First-principles data

tetragonal ZrSiO$_{4}$ (I4$_{1}$/amd); r2SCAN+D3 (remark: of the electrons alone, at long wavelengths); refractive index 1.97; birefringence 0.0504; vs expt.: refractive index 1.95 (zircon, average), size of the birefringence 0.055 (zircon, single crystal, visible)
monoclinic TaCl$_{3}$ (C2/m); RPBE; spin moment of Ta 0.00 μB
tetragonal Rh$_{2}$TiSn (I4/mmm); revPBE+D3; formation energy -0.8 eV/atom
hexagonal CdS; PET-OMATPES (a learned potential that was trained on r2SCAN), at its own relaxed structure and not DFT's; volume 26 Å³/atom; vs expt.: volume 25.12 Å³/atom (diffraction)
orthorhombic BaBr$_{2}$ (Pnma), using the r2SCAN-rVV10 relaxed structure; G₀W₀@r2SCAN; theoretical least direct gap 6.77 eV
V$_{2}$AlC MAX phase; r2SCAN; cohesive energy 5.72 eV per atom
monoclinic InBr$_{3}$ (C2/m); PBEsol; lattice constant a 6.768 Å; lattice constant b 11.713 Å; lattice constant c 6.922 Å; cell angle β 108.03 degrees; vs expt.: a = 6.646, b = 11.641, c = 6.633 Å (diffraction, on the paper's own axes)
spinel ZnCr$_{2}$S$_{4}$; r2SCAN; lattice constant a 10.002 Å; vs expt.: a = 9.9 Å (spinel)
rock-salt LaSb (Fm-3m); rVV10; formation energy -1.2 eV/atom; vs expt.: formation enthalpy -70.8 kcal/mol, or -1.54 eV/atom (NaCl type)
chalcopyrite AgGaS$_{2}$; r2SCAN; isotropic shear modulus 20.2 GPa; isotropic Young's modulus 55.2 GPa; isotropic Poisson's ratio 0.365; elastic constant C11 90.2 GPa; elastic constant C12 60.0 GPa; elastic constant C13 59.5 GPa; vs expt.: shear modulus 19 GPa, Young's modulus 52 GPa, Poisson's ratio 0.37, C11 87.9 GPa (chalcopyrite, Brillouin scattering), C12 58.4 GPa (tetragonal, single crystal, 298 K), C13 59.2 GPa (chalcopyrite, Brillouin scattering)
lacunar spinel AlV$_{4}$S$_{8}$ (F$\bar{4}$3m); BLYP; volume 19 Å³/atom
cubic Laves phase CaAl$_{2}$; revPBE+D3; volume 20 Å³/atom; vs expt.: volume 21.49 Å³/atom (diffraction)
orthorhombic Ag$_{2}$WO$_{4}$ (Pnn2); HSEsol; theoretical least direct gap 3.38 eV; vs expt.: optical gap 3.22 eV (at an unstated temperature, on a commercial sample)
ferroelectric NaNO$_{2}$; SCAN (remark: without LO-TO splitting); highest zone-center phonon frequency 1362 cm-1; vs expt.: highest zone-centre phonon 1320 cm⁻¹ (ferroelectric, 298 K, nu1 internal mode, A1; only TO frequencies listed)
orthorhombic Bi$_{2}$I$_{4}$O$_{13}$ (P2$_{1}$2$_{1}$2$_{1}$); PBE; formation energy -0.6 eV/atom
orthorhombic CoNb$_{2}$O$_{6}$ (Pbcn); r2SCAN; cohesive energy 6.39 eV per atom